{"compound": "Mg2In2O5", "space_group": "P6_3/mmc, #194", "method": "PBEsol+D3", "remark": "doubtful: it includes the strain energy of another functional's geometry", "formation energy [eV/atom]": -2.21}
{"compound": "CoAsO4", "space_group": "C2/m, #12", "method": "evGW0@PBEsol", "calculated band gap [eV]": 3.07}
{"compound": "CrMoPt2Ni12", "space_group": "Cmmm, #65", "system": "applied [001]–[010] shear of +4.5%", "method": "DFT (PBEsol)", "density of states within about 0.4 eV of the Fermi level [states/eV per atom]": 1.419, "spin polarisation near the Fermi level [%]": 14.48, "largest spin moment on one atom [μB]": 1.546, "energy relative to the unstrained cell [meV/atom]": 4.376, "shear stress [GPa]": 2.738}
{"compound": "BNT (NaBiTi2O6)", "space_group": "Cmm2, #35", "system": "with the lattice vectors of NaBiSn2O6", "method": "DFT (PBEsol)", "calculated band gap [eV]": 2.16, "experiment": "unstrained Bi0.5Na0.5TiO3 (rhombohedral perovskite, R3c): band gap 3.3 eV"}
{"compound": "Ba2ScBiPb2O9", "space_group": "Cmmm, #65", "method": "SevenNet-0+D3(BJ) (machine-learned potential)", "remark": "without LO-TO splitting", "highest zone-center phonon [cm-1]": 677}
{"compound": "Ca2RhZnO6", "space_group": "C2/m", "method": "r2SCAN meta-GGA", "mean distance from the Rh site to its 6 nearest neighbours [Å]": 1.927}
{"compound": "CoPdB2", "space_group": "Pmc21", "method": "AM05", "density of states within about 0.2 eV of the Fermi level [states/eV per atom]": 0.568}
{"compound": "copper metagermanate (CuGeO3)", "space_group": "P2_1/c, #14", "system": "+3% biaxial (001) strain at constant perpendicular cell length", "method": "BEEF-vdW", "calculated band gap [eV]": 0.00, "experiment": "unstrained CuGeO3 (Pmma): optical gap 3.5 eV (roughly, at an unstated temperature, from the absorption edge)"}
{"compound": "CsLiZnF6", "space_group": "P-31c, #163", "method": "r2SCAN meta-GGA", "volume [Å³/atom]": 16.3}
{"compound": "C4Cl3CoO4Si", "space_group": "R3, #146", "method": "rVV10", "electron effective mass [m_e]": 3.52}
{"compound": "Cd2HgMgTe4", "space_group": "Cm, #8", "method": "SCAN+rVV10", "electron effective mass [m_e]": 0.06}
{"compound": "Nb3MoCo3Al", "space_group": "P-6m2, #187", "method": "DFT (PBEsol)", "formation energy [eV/atom]": 0.13}